1. MgGePAs [I2₁2₁2₁]: DFT-PBEsol (remark: doubtful) electron effective mass 0.15 m0
2. Mg3PtPd [Cmcm], (001) surface, 9.1 Å film: r²SCAN+SOC (remark: doubtful: it includes the strain energy of another functional's geometry) γ_surf 1.15 J/m^2
3. cation-ordered orthorhombic TiZnN₂, (010) face, film thickness 9.7 Å: DFT-PBEsol CBM depth below vacuum 2.68 eV
4. MgZrCo2 [Fm-3m]: DFT-PBEsol a-axis length 6.089 Å
5. CuZrI6 [C2], neutral I vacancy (next to 1 Zr), 32-atom cell: HSE06+D3(BJ) calculated largest eigenvalue gap in the neighborhood of the Fermi level 1.321 eV, calculated HOMO-LUMO gap 0.753 eV, net μ_spin per cell 3 μ_B, maximum site-projected spin moment 0.400 μ_B
6. CaRu₂BSnSi [P4mm]: PET-OMat-S (machine-learned potential) ΔE_mix vs. P4/mmm CaRu₂BSi₂ and P4/mmm CaRu₂BSn₂ -28.40 meV atom⁻¹
7. L12 Pt3Pb [Pm-3m]: DFT-PBEsol cell volume per atom 16.8 Å^3/atom; vs experiment: volume = 16.71 Å³/atom (diffraction)
8. Bi₂SnAuAg₄ [P4̄m2]: DFT-r2SCAN a-axis length 4.371 Å, unit-cell parameter c 9.098 Å, density 11.13 g/cm³, average nearest-neighbour interatomic distance 3.059 Å, mean nearest-neighbour (NN) distance of bismuth for a coordination number of 12 3.135 Å